[HSE06] Al9Cu2Ni2Pt2 (space group P3m1), neutral point defect Ni_i, 45-atom supercell, referenced to the pure elements (remark: doubtful: it includes the strain energy of another functional's geometry): E_form = -0.4 eV
[SCAN+rVV10] Mo5W2Nb (space group I4/mmm), neutral point defect V_Mo (next to 8 Mo), 32-atom supercell: density of states within about 0.4 eV of the Fermi energy = 0.573 states/eV per atom
[mBJ] SnAu2BaSeS3 (space group P1): average electron effective mass = 0.62 m₀
[TASK] Zn2CaRb2Se4 (space group C2/m): computed electronic band gap = 3.6 eV
[PBEsol+DMFT] V2Te3 (space group R-3c): maximum long-time d-shell magnetic moment in the paramagnetic phase = 1.703 Bohr magnetons, largest instantaneous d-electron local moment = 2.446 Bohr magnetons
[r2SCAN] RuV7 (space group Im-3m), neutral point defect v_V (next to 8 V), 32-atom supercell: density of states within about 0.4 eV of the Fermi energy = 1.184 states/eV per atom
[HSE06] coesite (SiO2) (space group C2/c), point defect Be_Si (site 2 of 2), 1 in every 8 substituted: substitutional energy = 6.9 eV
[v2-sregTM] SnFe5 (space group P2/m): magnetization M = 1.9 Bohr magnetons per atom
[HSE03] B20 RuGe (space group P2_13): computed largest eigenvalue gap in the neighborhood of the Fermi level = 0.475 eV, computed gap between the highest occupied and lowest unoccupied levels = 0.475 eV [experiment: band gap = 0.15 eV (B20 cubic, ceramic, electrical resistivity)]
[SevenNet-0 (machine-learned potential)] AlFeRuTi (space group F-43m), point defect Os_Ru, 1 in every 8 substituted: substitutional energy = 0.4 eV
[MACE-MPA-0 (machine-learned potential)] LaMg4Ca3 (space group P4/mmm), (110) surface plane, 11.1 Å thick film: E_surf = 0.6 J/m2
[PET-OMat-S (machine-learned potential)] AlFe3 (space group P6_3/mmc): formation energy per atom = -0.2 eV atom⁻¹ [experiment: AlFe3 (Fm-3m): formation enthalpy = -78 kJ/mol, or -0.202 eV/atom (assessed experimental data)]
[HSE06] RuAgO3 (space group Pmmm), neutral O vacancy (2-fold site), 30-atom cell, from the pure elements (remark: doubtful: it includes the strain energy of another functional's geometry): E_form = 2.9 eV
[HISS+SOC] SnNi2Sb (space group Pmmn), (001) surface plane, 13.5 Å thick film (remark: doubtful: it includes the strain energy of another functional's geometry): E_surf = 1.2 J/m2
[r²SCAN+SOC] AuPd5Mg4 (space group P4/mmm), (101) surface plane, 12.6 Å thick film: work function = 3.8 eV
[HSE06] In3NiCa3Ge2 (space group P-62m), (10-10) surface plane, 6.3 Å thick film: work function = 3.6 eV
[r²SCAN+SOC] Mg3LaRh8 (space group Cm): density of states within about 0.4 eV of the Fermi energy = 0.846 states/eV per atom
[optB88-vdW] Ir3Hf2Sc2 (space group R-3m), point defect Pd_Ir (11-fold site), 1 in every 21 substituted: density of states within about 0.4 eV of the Fermi energy = 0.429 states/eV per atom
[r²SCAN+D3(BJ)] AlSCl (space group P2_1/m), neutral point defect H_i, 48-atom supercell, referenced to the pure elements: E_form = 2.2 eV
[r²SCAN+SOC] Sr7Ca3 (space group C2/m) (remark: doubtful: it includes the strain energy of another functional's geometry): formation energy per atom = 0.0 eV atom⁻¹
[r2SCAN] BiInPt2Ti2 (space group I-42d), (110) surface plane, 8.8 Å thick film: work function = 4.1 eV
[r2SCAN] In4Al4As5Sb3 (space group Cm), Si substituting for Al (site 1 of 4), 12.5% Si: lattice parameter a = 28.02 angstrom, lattice parameter b = 4.320 angstrom, unit cell dimension c = 7.412 angstrom, ⟨d_NN⟩ (dopant site, 4-fold coordination) = 2.504 angstrom, relative variation of the volume per atom = 0.102 %
[HISS] Zn4CdS2Te3 (space group Cm), (010) surface plane, 8.3 Å thick film (remark: doubtful: it includes the strain energy of another functional's geometry): E_surf = 0.3 J/m2
[r²SCAN+SOC] Ba6PtSb2 (space group P31m): density of states within about 0.4 eV of the Fermi energy = 0.881 states/eV per atom